Within GGA-PBEsol, InAl5P2As4 in No. 25 (biaxially strained by +2.4% in the (010) plane, cell otherwise fixed) is found to have a harmonic mean of the directional hole effective masses of 0.216 m_e, a strain energy of 13.64 meV per atom and an average in-plane stress (tensile positive) of 3.851 GPa.

Within revPBE, ordered W0.5Mo0.5O3 in No. 103 (-1% isotropic strain within the (110) plane) (remark: doubtful) is found to have an effective mass of electrons of 0.24 m_e.

Within PET-OMAD-S (machine-learned potential), Cd2HgS2Se in No. 156 (+0.8% isotropic strain within the (0001) plane) is found to have a softest optical mode frequency at q = 0 (negative if unstable) of 24.11 cm⁻¹.

Ge4SSe2Te in Pm (+1.5% uniaxial strain along [001]) was studied in GGA-PBEsol (remark: doubtful), where its harmonic mean of the directional hole effective masses equals 0.496 m_e.

Li8ZrO6 in No. 148 was studied in PET-OMat-S+D3(BJ) (machine-learned potential), where its softest optical mode frequency at q = 0 (negative if unstable) equals 197.3 cm⁻¹.

A free-standing 2D crystal of ordered In0.5Ga0.5S (in-plane strain: -1%, biaxial) was studied in RPBE (remark: doubtful), where its valence band maximum below the vacuum level equals 6.37 eV.

CeS in No. 225 was studied in MACE-MPA-0 (machine-learned potential), where its compression modulus equals 72 GPa. In experiments on it, the bulk modulus is 82 GPa.

Within PET-OMat-S (machine-learned potential), MgAl2 in No. 164 (remark: without LO-TO splitting) is found to have a highest optical phonon frequency at Γ of 266 cm⁻¹.